## Ti2Ta2AlC3 (P3m1), nitrogen incorporated on the carbon sublattice (site 2 of 6), 4.17% N doping
r²SCAN results
lattice parameter a: 3.094 Å
c-axis length: 23.84 Å
average nearest-neighbor distance at the 6-coordinate dopant site: 2.157 Å
atomic volume change ΔΩ/Ω_0: -0.178 %

## Sr2Cu2ZnO2S2 (I4/mmm)
HSE06 results
lattice parameter a: 4.004 Å
c-axis length: 17.82 Å
ρ_calc: 5.392 g/cm3
⟨d_NN⟩: 2.321 Å
shortest interatomic distance d_min: 2.002 Å
experiment: a = 4.008, c = 17.72 Å (powder X-ray diffraction)

## Mg4YCu (Cmmm)
r²SCAN results
lattice parameter a: 13.44 Å
length of lattice vector b: 20.08 Å
c-axis length: 3.919 Å

## Ru7Ir5 (P3m1), Pd substituting for Ru (site 3 of 7), 3.57% Pd
r²SCAN results
lattice parameter a: 2.719 Å
c-axis length: 25.91 Å
average nearest-neighbor distance at the 12-coordinate dopant site: 2.704 Å
atomic volume change ΔΩ/Ω_0: 0.193 %

## TiV2 (Fd-3m), niobium incorporated on the titanium sublattice, sublattice concentration 1/8
r²SCAN results
lattice parameter a: 7.092 Å
average nearest-neighbor distance at the 16-coordinate dopant site: 2.999 Å
atomic volume change ΔΩ/Ω_0: -0.004 %

## Zr2MoAu (P4/mmm)
r²SCAN results
lattice parameter a: 3.415 Å
c-axis length: 6.583 Å
ρ_calc: 10.28 g/cm3
⟨d_NN⟩: 2.896 Å
shortest interatomic distance d_min: 2.870 Å

## SrMg5Y4 (P4/mmm)
r²SCAN results
lattice parameter a: 3.870 Å
c-axis length: 19.60 Å

## TaTiMo2Al12 (Fmmm), Ga substituting for Al (next to 8 Al and 4 Mo), 1 in 24
r²SCAN results
lattice parameter a: 7.596 Å
length of lattice vector b: 7.607 Å
c-axis length: 16.82 Å
average nearest-neighbor distance at the 12-coordinate dopant site: 2.787 Å
atomic volume change ΔΩ/Ω_0: 0.035 %

## KTlTe2 (I4/mcm), lead incorporated on the thallium sublattice, sublattice concentration 1/8
r²SCAN results
lattice parameter a: 8.736 Å
c-axis length: 7.491 Å
average nearest-neighbor distance at the 4-coordinate dopant site: 2.996 Å
atomic volume change ΔΩ/Ω_0: -0.194 %

## thortveitite-type In2Si2O7, zinc incorporated on the indium sublattice, sublattice concentration 1/6
r²SCAN results
lattice parameter a: 6.599 Å
length of lattice vector b: 8.595 Å
c-axis length: 4.720 Å
average nearest-neighbor distance at the 6-coordinate dopant site: 2.122 Å
atomic volume change ΔΩ/Ω_0: -1.127 %

## MgHfTi2O7 (C2), fluorine incorporated on the oxygen sublattice (site 1 of 4), sublattice concentration 1/21
HSE06 results
lattice parameter a: 6.340 Å
length of lattice vector b: 8.864 Å
c-axis length: 5.207 Å
average nearest-neighbor distance at the 3-coordinate dopant site: 2.153 Å
atomic volume change ΔΩ/Ω_0: 0.851 %

## CaLaBi6 (P4/mmm), indium incorporated on the bismuth sublattice (next to 8 Bi and 4 Ca), sublattice concentration 1/24
r²SCAN results
lattice parameter a: 4.951 Å
c-axis length: 10.08 Å
average nearest-neighbor distance at the 12-coordinate dopant site: 3.490 Å
atomic volume change ΔΩ/Ω_0: -0.704 %

## MoPtNi2 (I4/mmm)
r²SCAN results
lattice parameter a: 3.743 Å
c-axis length: 7.344 Å
ρ_calc: 13.18 g/cm3
⟨d_NN⟩: 2.622 Å
shortest interatomic distance d_min: 2.622 Å

## ordered Cd0.5Hg0.25Zn0.25Se (Amm2), antimony incorporated on the cadmium sublattice, sublattice concentration 1/8
r²SCAN results
lattice parameter a: 4.228 Å
length of lattice vector b: 8.559 Å
c-axis length: 12.33 Å
average nearest-neighbor distance at the 4-coordinate dopant site: 2.790 Å
atomic volume change ΔΩ/Ω_0: 1.753 %

## Ti7Cr6 (R-3m)
r²SCAN results
lattice parameter a: 4.808 Å
c-axis length: 27.73 Å
ρ_calc: 5.808 g/cm3
⟨d_NN⟩: 2.522 Å
shortest interatomic distance d_min: 2.369 Å

## SrB2F8 (C2/m), silicon incorporated on the boron sublattice, sublattice concentration 1/8
r²SCAN results
lattice parameter a: 11.98 Å
length of lattice vector b: 4.978 Å
c-axis length: 4.643 Å
average nearest-neighbor distance at the 4-coordinate dopant site: 1.675 Å
atomic volume change ΔΩ/Ω_0: 2.505 %

## cubic BaSi2, lutetium incorporated on the barium sublattice, sublattice concentration 1/8
PBEsol results
lattice parameter a: 6.597 Å
average nearest-neighbor distance at the 8-coordinate dopant site: 3.163 Å
atomic volume change ΔΩ/Ω_0: -2.966 %

## La3YO6 (R-3), lutetium incorporated on the lanthanum sublattice, sublattice concentration 1/12
r²SCAN results
lattice parameter a: 10.09 Å
c-axis length: 11.72 Å
average nearest-neighbor distance at the 6-coordinate dopant site: 2.298 Å
atomic volume change ΔΩ/Ω_0: -1.695 %

## B2 RuAl (Pm-3m), molybdenum incorporated on the ruthenium sublattice, sublattice concentration 1/16
r²SCAN results
lattice parameter a: 2.994 Å
atomic volume change ΔΩ/Ω_0: 1.197 %

## Ni3Si (Pm-3m)
r²SCAN results
lattice parameter a: 3.465 Å
experiment: a = 3.5 Å (L1_2)

## Ga3VO7 (R3m), germanium incorporated on the gallium sublattice, sublattice concentration 1/9
r²SCAN results
lattice parameter a: 8.058 Å
c-axis length: 6.913 Å
average nearest-neighbor distance at the 5-coordinate dopant site: 1.875 Å
atomic volume change ΔΩ/Ω_0: -0.545 %

## IrCoGa2 (P4/mmm)
PBEsol results
lattice parameter a: 2.947 Å
c-axis length: 5.817 Å

## GaAlNSb (Cc)
HSE06 results
lattice parameter a: 7.503 Å
length of lattice vector b: 7.495 Å
c-axis length: 6.256 Å
ρ_calc: 5.420 g/cm3
⟨d_NN⟩: 2.129 Å
angle β between the conventional lattice vectors a and c: 125.9 °

## In8TeS2Se5 (P3m1)
r2SCAN+D3(BJ) results
lattice parameter a: 4.024 Å
c-axis length: 33.76 Å

## chalcopyrite CuBSe2 (I-42d), chromium incorporated on the boron sublattice, sublattice concentration 1/10
r²SCAN results
lattice parameter a: 5.288 Å
c-axis length: 9.932 Å
average nearest-neighbor distance at the 4-coordinate dopant site: 2.392 Å
atomic volume change ΔΩ/Ω_0: 2.734 %

## CaGeO3 wollastonite (P-1), tin incorporated on the germanium sublattice (site 2 of 3), sublattice concentration 1/6
HSE06 results
lattice parameter a: 7.385 Å
length of lattice vector b: 7.594 Å
c-axis length: 8.225 Å
average nearest-neighbor distance at the 4-coordinate dopant site: 1.925 Å
atomic volume change ΔΩ/Ω_0: 2.186 %

## Nb6RhAu (Pm-3), zirconium incorporated on the niobium sublattice, sublattice concentration 1/24
r²SCAN results
lattice parameter a: 5.193 Å
average nearest-neighbor distance at the 14-coordinate dopant site: 3.042 Å
atomic volume change ΔΩ/Ω_0: 0.660 %

## ScPd (Pm-3m)
r²SCAN results
lattice parameter a: 3.295 Å
experiment: a = 3.283 Å (CsCl type)

## Ru3Al2B2 (Cmmm), gallium incorporated on the aluminum sublattice, sublattice concentration 1/10
r²SCAN results
lattice parameter a: 3.029 Å
length of lattice vector b: 17.63 Å
c-axis length: 2.922 Å
average nearest-neighbor distance at the 14-coordinate dopant site: 2.730 Å
atomic volume change ΔΩ/Ω_0: 0.148 %

## CaAs2 (Pnma), silicon incorporated on the arsenic sublattice (7-fold site), sublattice concentration 1/16
r²SCAN results
lattice parameter a: 6.946 Å
length of lattice vector b: 3.743 Å
c-axis length: 10.65 Å
average nearest-neighbor distance at the 2-coordinate dopant site: 2.420 Å
atomic volume change ΔΩ/Ω_0: -0.225 %

## K2MgCl2I2 (I4/mmm)
HSE06 results
lattice parameter a: 5.052 Å
c-axis length: 17.94 Å

## Sc2AgAl2 (P4/mbm), cadmium incorporated on the silver sublattice, sublattice concentration 1/6
r²SCAN results
lattice parameter a: 6.747 Å
c-axis length: 4.335 Å
average nearest-neighbor distance at the 4-coordinate dopant site: 2.687 Å
atomic volume change ΔΩ/Ω_0: 0.624 %